Compound	Space group	Case	Functional	Remark	Bulk modulus [GPa]	experiment
Pd₂ZrO₆	P-31m	-	PBEsol	-	213	-
RhCaS₃	Cmcm	-	SevenNet-l3i5 (machine-learned potential)	doubtful: it relaxed to a cell whose proportions differ from the given one's by over 8%	75	-
NiInSb	F-43m	-	r2SCAN	-	94	-
Hg₂Zn₃MgTe₆	C2	-	PET-OMat-S (machine-learned potential)	-	37	-
Sn₂TaS₆	C2/m	-	r2SCAN+D3(BJ)	-	37	-
ZrPd	P4/nmm	on the lattice of NbPd	r2SCAN	-	211	-
In₃YN₄	Pm-3m	-	PBEsol	-	171	-
AgV₆Se₈	R-3	-	SevenNet-l3i5 (machine-learned potential)	-	62	-
AlMg₂	Pnma	-	PBEsol	-	47	-
scheelite-type BaWO4	I41/a	started as C2/c	PET-OMAD-S (machine-learned potential)	doubtful: a label or description may not fit the structure that was computed	61	bulk modulus = 57 GPa (scheelite, powder x-ray diffraction under pressure)
SnAgCs₂Br₅Cl	I4mm	-	PBEsol	-	29	-
Al₆CoLa	P4/mmm	on the lattice of LaCoGa6	PET-OMat-S (machine-learned potential)	-	86	-